First-principles data

formula	symmetry	system	method	remark	result	lab value
K3Sb	P63/mmc	-	LDA	doubtful: it includes the strain energy of another functional's geometry	enthalpy of formation -0.45 eV atom⁻¹	formation enthalpy -188 kJ/mol (hexagonal DO18, 298 K)
Sn2CdMgO4	P4mm	-	PBE	-	electron effective mass 0.46 mₑ	-
rutile tin dioxide	P42/mnm	+1.5% uniaxial strain along [001]	CHGNet 0.3.0+D3(BJ) (machine-learned potential)	-	volume 12.4 A^3/atom	unstrained SnO2 (P42/mnm): volume 11.97 Å³/atom (diffraction)
Cr6Cu2B4O17	Cm	-	PBE+U	-	volume 12.6 A^3/atom	-
Sn2Cs2Cl3Br3	Pmm2	+2.4% biaxial strain in the (001) plane	HSE06	-	calculated minimum vertical band gap 1.584 eV	unstrained CsSnCl1.5Br1.5 (alloy, Pm-3m): band gap 2.26 eV (diffuse reflectance)
NbBiLi2O6	Amm2	-1.5% uniaxial strain along [010]	PBEsol	-	volume 15.0 A^3/atom	-
GeSb2Se2Te2	-	2D sheet	r²SCAN+SOC	doubtful	electron affinity 5.77 eV	-
Sr3Fe2O5Br2	I4/mmm	-	PBE+D3(BJ)	-	enthalpy of formation -2.18 eV atom⁻¹	-
potassium trisulfide (K2S3)	Cmc21	-	HSE06	-	calculated minimum vertical band gap 2.405 eV	-
γ-silicon nitride	Fd-3m	-	PBE	-	calculated minimum vertical band gap 3.496 eV	band gap 5.05 eV (γ, spinel, direct)
SnZrSe2Te2	-	2D sheet, +3% biaxial strain in its plane	PBEsol	doubtful	work function Φ 5.56 eV	-
SrBaF4	P4/mmm	-	PBEsol	without LO-TO splitting	highest optical phonon frequency at Γ 337 1/cm	-